- ZrV4W [F-43m, no. 216]: optB88-vdW electronic DOS in a window of about ±0.2 eV centered on the Fermi energy 1.452 states/eV per atom
- ordered In0.6Al0.4Sb0.4As0.6 [R3m, no. 160], +1% uniaxial strain along [1-100]: HSE cell volume per atom 28.9 Å³ per atom
- ordered Mg0.8Zn0.2O [I4/mmm, no. 139], at 12 GPa: r²SCAN ΔV/V -5.870 %
- ZnSiP2 (zinc silicon phosphide) [Pna21, no. 33]: GGA-PBEsol (remark: without LO-TO splitting) top zone-centre optical mode 495 cm-1; vs experiment: ZnSiP2 (I-42d): highest zone-centre phonon = 494 cm⁻¹ (optical phonon spectroscopy)
- Fe2P2O7 (ferrous pyrophosphate) [C2/m, no. 12]: GAM magnetic moment 0.73 μB per atom
- TiNb5Fe4Pd2 [I4/mmm, no. 139]: HSE formation energy per atom 0.14 eV/atom
- CaPd2Ga3 [P6/mmm]: WC electronic DOS in a window of about ±0.2 eV centered on the Fermi energy 0.482 states/eV per atom
- CaGaH5 [P21, no. 4], +3% biaxial strain in the (001) plane: DD-r²SCANH+SOC calculated direct gap E_g,dir 5.013 eV
- Pt2AgZn [Pmmm, no. 47]: SCAN cell volume per atom 14.9 Å³ per atom
- TiWB [Cmcm, no. 63]: GGA-PBEsol (remark: without LO-TO splitting) top zone-centre optical mode 740 cm-1
- L12 ScIr3: LDA cell volume per atom 14.4 Å³ per atom
- NbW2C2N [Amm2, no. 38]: PET-OMAD-S (machine-learned potential) (remark: without LO-TO splitting) top zone-centre optical mode 667 cm-1
- CaO (calcium oxide) [P63/mmc, no. 194]: GGA-PBEsol cell volume per atom 13.5 Å³ per atom; vs experiment: CaO (Fm-3m): volume = 13.94 Å³/atom (298 K, diffraction)
- Ti2Mo2Ru [I4/mmm, no. 139]: PET-OMat-S (machine-learned potential) bulk modulus B_0 202 GPa
- Ta2VSiC4 [P3m1, no. 156]: MACE-MPA-0 (machine-learned potential) cell volume per atom 12.5 Å³ per atom
- Ba2MgCl6 [P-62m, no. 189]: PET-OMat-S (machine-learned potential) formation energy per atom -2.35 eV/atom
- ordered W0.5Mo0.5Si [P-6m2, no. 187]: LDA cell volume per atom 14.3 Å³ per atom
- RbVOBr4 [C2, no. 5]: PET-OMat-S (machine-learned potential) (remark: doubtful: it relaxed to a cell whose proportions differ from the given one's by over 8%) cell volume per atom 34.7 Å³ per atom
- ZrTaSn2S4Se4 [C2/m, no. 12]: LDA electronic DOS in a window of about ±0.4 eV centered on the Fermi energy 0.248 states/eV per atom
- LaSe2 (lanthanum diselenide) [Immm, no. 71], +2.25% biaxial strain in the (010) plane: GGA-PBEsol (remark: doubtful) static ε_r 16.9
- In3SbS3 [Cm]: GGA-PBEsol formation energy per atom -0.35 eV/atom
- GaGeP [P3m1, no. 156]: PET-MAD-S 1.6 (machine-learned potential) formation energy per atom -0.32 eV/atom
- pyrochlore lutetium titanate [Fd-3m, no. 227]: GGA-PBEsol (remark: without LO-TO splitting) top zone-centre optical mode 786 cm-1
- Zr3PdPtNiAl3 [P-6]: LDA (remark: doubtful: it includes the strain energy of another functional's geometry) formation energy per atom -0.84 eV/atom
- Cr3Bi2 [R-3m, no. 166]: OFR2 formation energy per atom 0.45 eV/atom
- ZrWSeTe3 [P3m1, no. 156]: v2-sregTM electronic DOS in a window of about ±0.2 eV centered on the Fermi energy 0.280 states/eV per atom
- PoGa2Se4 [I4/m, no. 87]: r²SCAN cell volume per atom 27.7 Å³ per atom
- Cu2Au2Ag [C2/c, no. 15], +1.5% biaxial strain in the (001) plane: PET-OMat-S (machine-learned potential) energy difference ΔE with respect to the unstrained lattice 2.813 meV atom⁻¹, average of the two in-plane principal stresses (tension taken as positive) 1.859 GPa
- GeSiO4 [I41md], +2% uniaxial strain along [110]: r²SCAN energy difference ΔE with respect to the unstrained lattice 2.690 meV atom⁻¹, σ (uniaxial, tension positive) 5.074 GPa
- SrHgSn [P63mc, no. 186]: r²SCAN (remark: without LO-TO splitting) top zone-centre optical mode 137 cm-1
- YSI [R-3m]: PET-OMAD-S+D3(BJ) (machine-learned potential) cell volume per atom 28.7 Å³ per atom
- Ti3AlN2 [P63/mmc, no. 194]: SevenNet-l3i5 (machine-learned potential) Voigt–Reuss–Hill shear modulus 97.66 GPa, aggregate Young's modulus Y (VRH) 250.9 GPa, elastic stiffness c11 334.5 GPa, elastic stiffness c12 139.5 GPa, elastic stiffness c13 112.9 GPa, elastic stiffness c33 346.4 GPa